Task: estimate the r²SCAN+SOC result for Mg3N6NbTa2 in C2/m.
Answer: volume 10 Å³/atom

Task: estimate the PBEsol result for ordered Zr0.5Ti0.5Zn2 in F-43m (under biaxial strain of +2.25% in the (001) plane).
Answer: density of states within about 0.2 eV of the Fermi level 0.714 states/eV per atom, spin polarisation near the Fermi level -25.28 %, largest spin moment on one atom 1.117 μB, energy relative to the unstrained cell 10.19 meV/atom and mean in-plane stress, positive in tension 4.573 GPa

Q: What does r²SCAN give for CsGeS2Te in P1 (fixed CsSnTeS2 cell)?
A: The lowest optical phonon at the zone centre (negative if imaginary) is 12.96 cm⁻¹, the mean electronic relative permittivity is 4.848 and the long-wavelength refractive index (mean over directions) is 2.202.

Q: What does r²SCAN give for BrF6Rb in R-3m (under biaxial strain of -1.5% in the (10-10) plane)?
A: The energy relative to the unstrained cell is 0.898 meV/atom and the mean in-plane stress, positive in tension is -0.610 GPa.

Q: What does HSE06 give for cubic NNb?
A: The volume is 10 Å³/atom.
In the lab, it shows a volume of 10.57 Å³/atom (diffraction).

Task: estimate the PBEsol+SOC result for CsCl-type AlSc.
Answer: density of states within about 0.4 eV of the Fermi level 0.528 states/eV per atom

Q: What does PBEsol give for wurtzite CdO in P63mc (+4.5% biaxial strain in the (10-10) plane)?
A: The lowest optical phonon at the zone centre (negative if imaginary) is 50.50 cm⁻¹.

Q: What does PET-OMat-S (machine-learned potential) give for K2Li2SeTe in P4mm (-1.2% uniaxial strain along [110])?
A: The lowest optical phonon at the zone centre (negative if imaginary) is 77.12 cm⁻¹.

Q: What does HSE06 give for Ni2Ga2Al in P-3m1 (+1% biaxial strain in the (0001) plane)?
A: The lowest optical phonon at the zone centre (negative if imaginary) is 148.3 cm⁻¹.

Q: What does PBEsol give for GaIr2Nb in I4/mmm?
A: The elastic constant C13 is 210.0 GPa, the elastic constant C33 is 418.7 GPa, the elastic constant C44 is 75.50 GPa, the Poisson's ratio (Hill average) is 0.363, the longitudinal speed of sound in a polycrystal is 4.965 km/s and the transverse speed of sound in a polycrystal is 2.305 km/s.

Q: What does PET-OMat-S (machine-learned potential) give for C11b AlCr2 in I4/mmm (+1% strain applied along the [100] axis)?
A: The lowest optical phonon at the zone centre (negative if imaginary) is 221.7 cm⁻¹.

Q: What does r²SCAN give for ReSSe3Ti in P3m1?
A: The calculated band gap is 0.0 eV.

Q: What does r²SCAN give for O6Ra2SnZr in Fm-3m?
A: The volume is 15 Å³/atom.

Q: What does LDA give for Cu3Ru in Pm-3m?
A: The lowest optical phonon at the zone centre (negative if imaginary) is 162.9 cm⁻¹.

Q: What does r²SCAN+D3(BJ)-ATM give for Al4CCl6O in R3m?
A: The calculated smallest direct gap is 2.807 eV.

Task: estimate the HSE06 result for CuK4P2S8 in P-1.
Answer: density 2.183 g/cm³, mean distance to the nearest neighbour 2.368 Å, lattice constant a 6.523 Å, lattice constant b 6.880 Å, lattice constant c 9.266 Å and mean distance from the Cu site to its 4 nearest neighbours 2.323 Å

Task: estimate the MACE-MPA-0 (machine-learned potential) result for L21 Co2FeGe.
Answer: volume 12 Å³/atom

Q: What does SCAN+rVV10 give for yavapaiite-type BaGeO8P2 in C2/m?
A: The volume is 13 Å³/atom.
Experimentally, it has a volume of 12.95 Å³/atom (293 K, diffraction).

Q: What does LDA give for CaIn2O4 in Fd-3m (remark: doubtful: it includes the strain energy of another functional's geometry)?
A: The formation energy is -2.3 eV/atom.

Q: What does r²SCAN+SOC give for Ga3Ir2Pd in P4/mmm?
A: The density of states within about 0.2 eV of the Fermi level is 0.227 states/eV per atom.

Q: What does PBEsol give for CsLiSe in P-6m2?
A: The shear modulus (Hill average) is 13.95 GPa, the Young's modulus (Hill average) is 34.69 GPa, the elastic constant C11 is 44.13 GPa, the elastic constant C12 is 15.65 GPa and the elastic constant C13 is 10.05 GPa.

Task: estimate the TM result for AlC2Zr3 MAX phase.
Answer: density of states within about 0.4 eV of the Fermi level 0.297 states/eV per atom

Q: What does PBEsol give for TaW2 in Cmmm (remark: without LO-TO splitting)?
A: The highest zone-center phonon frequency is 212 cm-1.

Q: What does G0W0+BSE give for SrTe in F-43m?
A: The binding energy of the lowest direct exciton is 0.744 eV, the energy of the lowest bright exciton is 3.937 eV and the refractive index at 589 nm with excitons is 2.154.
As measured, SrTe (Fm-3m) has a refractive index of 2.46 (at 535 nm).